{"formula": "ScTaO4", "sg": "P21", "xc": "r²SCAN", "mean electron effective mass [electron masses]": 2.26}
{"formula": "Sr3LaRuZnO8", "sg": "Amm2", "case": "-0.8% biaxial strain in the (100) plane", "xc": "r²SCAN", "largest spin moment on one atom [μB]": 2.009, "energy relative to the unstrained cell [meV/atom]": 1.418, "mean in-plane stress, positive in tension [GPa]": -1.878}
{"formula": "Lu6Ga2N", "sg": "Fm-3m", "xc": "MACE-MPA-0 (machine-learned potential)", "remark": "without LO-TO splitting", "highest zone-center phonon frequency [cm⁻¹]": 389}
{"formula": "AlBiS2", "sg": "P2/c", "xc": "GGA-PBEsol", "density of states within about 0.2 eV of the Fermi level [states/eV per atom]": 0.124}
{"formula": "V2CrSi6", "sg": "C222", "xc": "r²SCAN", "lattice constant a [Å]": 4.474, "lattice constant b [Å]": 7.791, "lattice constant c [Å]": 6.301, "density [g/cm³]": 4.875, "mean distance to the nearest neighbour [Å]": 2.456, "shortest distance from Si to its first shell of neighbours [Å]": 2.449}
{"formula": "C5FeO5", "sg": "C2/c", "case": "P = 2 GPa", "xc": "HSE06+D3", "longest distance from Fe to its first shell of neighbours [Å]": 1.791, "change in volume [%]": -12.97}
{"formula": "Co2PtPd", "sg": "P4/mmm", "case": "nonmagnetic calculation", "xc": "LDA", "density of states within about 0.4 eV of the Fermi level [states/eV per atom]": 2.125}
{"formula": "FeCoGa", "sg": "P6_3/mmc", "xc": "GGA-PBEsol", "formation energy [eV per atom]": -0.2}
{"formula": "full-Heusler ZrCo2Ga", "sg": "Fm-3m", "xc": "LDA", "density of states within about 0.2 eV of the Fermi level [states/eV per atom]": 0.750, "mean Fermi velocity [10⁵ m/s]": 2.480, "spin polarisation near the Fermi level [%]": 21.42, "largest spin moment on one atom [μB]": 0.389}
{"formula": "NaBaAgHfS4", "sg": "P-421m", "xc": "MACE-MPA-0 (machine-learned potential)", "volume [Å³ per atom]": 27}
{"formula": "AlGa2N2P", "sg": "Imm2", "xc": "SevenNet-l3i5 (machine-learned potential)", "remark": "without LO-TO splitting", "highest zone-center phonon frequency [cm⁻¹]": 566}
{"formula": "hexagonal close-packed platinum", "xc": "GGA-PBEsol", "volume [Å³ per atom]": 15, "measured": "Pt (Fm-3m): volume = 15.08 Å³/atom (diffraction)"}
{"formula": "Ga4AlBP6", "sg": "P3m1", "xc": "r²SCAN", "hole mass (harmonic mean over directions) [m_e]": 0.257, "shear modulus (Hill average) [GPa]": 60.15, "Young's modulus (Hill average) [GPa]": 148.8, "elastic constant C11 [GPa]": 175.2, "elastic constant C12 [GPa]": 55.17}
{"formula": "SnPtS2Se2", "sg": "Pm", "xc": "MACE-MPA-0+D3(BJ) (machine-learned potential)", "remark": "doubtful: it relaxed to a cell whose proportions differ from the given one's by over 8%", "shear modulus (Hill average) [GPa]": 21.07, "Young's modulus (Hill average) [GPa]": 54.61, "Poisson's ratio (Hill average)": 0.296}
{"formula": "W4Ru5Ag", "sg": "C2/m", "xc": "AM05", "density of states within about 0.2 eV of the Fermi level [states/eV per atom]": 0.633}
{"formula": "HoSb2O4I", "sg": "P4/mmm", "xc": "DD-PBE0", "net magnetic moment [μB per atom]": 0.5}